compound; symmetry; method; ΔEf [eV atom⁻¹]; measured
ScPd2Cd; Fm-3m; r²SCAN; -0.75; -
Co6O7; C2/m; r2SCAN+U+rVV10; -1.12; -
Sn5GeO12; Pmmm; r2SCAN+rVV10; -1.90; -
α-LiUO2(AsO4); -; r2SCAN+rVV10; -2.43; -
Ba2GeN2; P42/mbc; r²SCAN; -0.70; -
LiV4Zn3; C2/m; r²SCAN; -0.04; -
Na3SbO; P-1; r2SCAN+rVV10; -1.05; -
K3SbS3; P2_13; r2SCAN+rVV10; -1.17; -
Cs2CuSbSe4; Fddd; r2SCAN+rVV10; -0.76; -
KCr27S42; P-3; r²SCAN; -0.99; -
Pt2Cd5; Ibam; r²SCAN; -0.30; -
Li4Sn; P2_13; r2SCAN+rVV10; -0.38; -
TiWN2; P6_3/mmc; r²SCAN; -0.97; -
Ba2GeTe4; P2_1/m; r2SCAN+rVV10; -1.24; -
CuPdVO6; P2_1/m; r²SCAN; -1.16; -
YAgS2; R-3m; r²SCAN; -1.52; -
CsCl-type RbBr; Pm-3m; r2SCAN+rVV10; -1.99; RbBr (Fm-3m): formation enthalpy -389 kJ/mol (298 K)
SnO; P4/ncc; HSE06+D3; -1.21; SnO (P4/nmm): formation enthalpy -285.8 kJ/mol (298 K, Barin thermochemical tables)
LiInO2; I41/amd; r²SCAN; -1.95; -
Pr5Pt2Bi; I4/mcm; r²SCAN; -0.94; -
ZrSe2; Cmcm; r2SCAN+rVV10; -1.45; -
Hf13C8P3S3; P3m1; r²SCAN; -1.27; -
Ag3Nb4O12; P-1; r²SCAN; -2.15; -
CsMo35Sb14P28; P-6; r2SCAN+rVV10; -0.49; -